Simulation summary

* Ag2MnGeSe4 (Pmn21): r2SCAN+rVV10 (remark: without LO-TO splitting) highest zone-center phonon 279 cm⁻¹
* lanthanum yttrium oxide La5Y11O24 (P1): r²SCAN (remark: without LO-TO splitting) highest zone-center phonon 571 cm⁻¹
* Li2(OH)I (Pnma): r²SCAN (remark: without LO-TO splitting) highest zone-center phonon 3691 cm⁻¹
* RbLaNb2O7 (Imma): r²SCAN (remark: has imaginary modes; without LO-TO splitting) highest zone-center phonon 940 cm⁻¹; vs experiment: RbLaNb2O7 (P4/mmm): highest zone-centre phonon 930 cm⁻¹ (powder, Raman)